Calculated properties

* ScGaS3, sheet, two layers, turned 180°, S over a deeper S: PBE+D3(BJ) (remark: doubtful: the k-mesh, or the interpolation on it, may be too coarse) work function 3.57 eV
* tungsten dioxide, freestanding sheet, two layers, turned 180°, O over a hollow: PBE0@PBE valence band maximum below the vacuum level 6.92 eV
* AgCuNi2Sn4 (P2/m, monoclinic): DFT (PBEsol) cell volume per atom 18.4 Å³ per atom
* zinc-blende aluminum arsenide: DFT (PBE) lattice constant a 5.732 angstrom, volumetric mass density 3.594 g cm⁻³, average nearest-neighbor distance 2.482 angstrom, average distance from As to its 4 nearest neighbors 2.482 angstrom [experiment: a = 5.661 Å (zincblende, 298 K), density = 3.76 g/cm³ (zincblende)]
* tungsten diselenide, freestanding sheet, two layers, parallel, Se over Se: PBE+D3(BJ) lattice constant a 3.280 angstrom, average nearest-neighbor distance 2.536 angstrom, thickness t measured between outermost atomic centres 10.39 angstrom, spacing d between monolayer centers in the bilayer 7.022 angstrom
* CsLaHf2O6 (Amm2): DFT (PBE) cell volume per atom 14.7 Å³ per atom
* Co3GeSi (P-6m2, hexagonal), 1 + 1 superlattice: PET-OMat-S (machine-learned potential) cell volume per atom 12.5 Å³ per atom
* MoWGe2Si2 (P4mm), 2 + 2 superlattice: DFT (PBEsol) computed band-gap energy 0.00 eV
* cubic strontium titanate (Pm-3m, cubic): PET-OMat-S (machine-learned potential) cell volume per atom 12.3 Å³ per atom [experiment: volume = 11.91 Å³/atom (diffraction)]
* GaNb6Sb (P-4m2, tetragonal), 2 + 2 superlattice: PET-OMAD-S (machine-learned potential) formation energy per atom -0.27 eV per atom
* InGaPAs (Pmm2), 3 + 3 superlattice: PET-OMAD-S (machine-learned potential) incompressibility 64 GPa
* Hg2Nb3Zr3 (R-3, rhombohedral), 2 + 2 superlattice: DFT (PBEsol) cell volume per atom 19.4 Å³ per atom
* PtSe4Sn (C2/m, monoclinic): rev-vdW-DF2 formation energy per atom -0.36 eV per atom
* platinum diselenide, freestanding sheet, two layers, parallel, Se over Se: PBE+D3(BJ) valence band maximum below the vacuum level 5.29 eV
* hexagonal lanthanum oxide (P-3m1, trigonal): DFT-LDA mean clamped-ion dielectric constant 4.840, long-wavelength index of refraction (isotropic average) 2.200, extraordinary minus ordinary refractive index -0.015 [experiment: electronic permittivity = 4 (refractive index squared), refractive index = 1.89 (at 2000 nm)]
* InS, sheet, two layers, turned 180°, S over a hollow: HSE06 hybrid DFT computed smallest valence-to-conduction band gap at the same k-point 2.271 eV
* AsCd2Cl (P3m1, trigonal): RPBE (remark: doubtful: it relaxed to a cell whose proportions differ from the given one's by over 8%) computed band-gap energy 0.00 eV
* half-Heusler CuMgSb (F-43m, cubic): PET-OMat-S (machine-learned potential) formation energy per atom -0.26 eV per atom
* CaLa (P4/mmm, tetragonal), 1 + 1 superlattice: RPBE c-axis resistivity scaling figure of merit (ρ_0λ) 19.67 10⁻¹⁶ Ω m²
* Ba2TiRuO6 (P4/mmm): DFT (PBEsol) (remark: doubtful: it includes the strain energy of another functional's geometry) formation energy per atom -2.54 eV per atom
* CuIrMoNi (Pmmm, orthorhombic): DFT-LDA (remark: doubtful: it includes the strain energy of another functional's geometry) formation energy per atom 0.09 eV per atom
* AsMg3P (P3m1, trigonal), 1 + 1 superlattice: DFT (PBEsol) cell volume per atom 20.1 Å³ per atom
* CoRhNi2Cu2 (Pmm2), 1 + 1 superlattice: DFT (PBE) net magnetization 0.62 μ_B/atom
* CHfW (P3m1, trigonal): DFT (PBEsol) cell volume per atom 13.8 Å³ per atom